Experimentally, ScN (Fm-3m) has a volume of 10.94 Å³/atom (diffraction). rocksalt ScN in Fm$\bar{3}$m, cubic was studied in revPBE, where its atomic volume equals 11.7 Å³/atom.
praseodymium ruthenium phosphide (PrRu4P12) in No. 204 was studied in RPBE (remark: 4f moments left out), where its net magnetization equals 0.00 μB/atom.
Within PBE, Ni$_{3}$(BO$_{3}$)$_{2}$ in Pnnm, orthorhombic is found to have a calculated band gap of 1.07 eV.
Pb$_{4}$(BO$_{3}$)$_{2}$(SO$_{4}$) in P2$_{1}$/c, monoclinic was studied in HSEsol, where its heat of formation equals -1.73 eV/atom.
In experiments on AlSb (F-43m), the longitudinal speed of sound is 4.91 km/s, the transverse speed of sound is 2.84 km/s and the Debye temperature is 292 K (zincblende, 300 K). AlSb was studied in revPBE, where its longitudinal sound speed equals 4.61 km/s, its transverse elastic wave velocity equals 2.68 km/s and its Debye temperature T$_{D}$ equals 281 K.
Within vdW-DF3-opt2, Mn$_{2}$Al$_{3}$Si$_{3}$O$_{11}$(OH)$_{3}$ in P2$_{1}$/m, monoclinic is found to have a bulk modulus of 139 GPa.
Within r²SCAN, hexagonal Laves phase HfAl$_{2}$ is found to have an atomic volume of 17.1 Å³/atom.
Within vdW-DF3-opt2, AgBiP$_{2}$S$_{6}$ in P$\bar{1}$, triclinic is found to have a heat of formation of -0.30 eV/atom.
Experiment gives LuIr (Pm-3m) a = 3.33 Å (diffraction). B2 LuIr in Pm$\bar{3}$m, cubic was studied in LAK, where its length of lattice vector a equals 3.385 Å.
Within SCAN, TbPO$_{4}$ in I4$_{1}$/amd, tetragonal is found to have a stiffness matrix element C33 of 385 GPa, a stiffness matrix element C44 of 71.9 GPa and a stiffness matrix element C66 of 10.5 GPa.
Experiment gives GdRh (Pm-3m) a formation enthalpy of -140 kJ/mol (298 K, high temperature calorimetry). GdRh in Pm$\bar{3}$m, cubic was studied in PBE, where its heat of formation equals -0.76 eV/atom.
When ZnSnAs2 (I-42d) is measured, the formation enthalpy is -58.6 kJ/mol. Within r²SCAN+D4, chalcopyrite ZnSnAs$_{2}$ is found to have a heat of formation of -0.26 eV/atom.